tetragonal Sc2Co [I4/mcm] by r2SCAN+D4 => volume 18.5 Å³/atom; vs experimental value: volume = 19.04 Å³/atom (diffraction)
monoclinic lanthanum calcium oxoborate (Ca4LaO(BO3)3) [Cm] by r2SCAN0 => volume 12.8 Å³/atom; vs experimental value: volume = 13.01 Å³/atom (diffraction)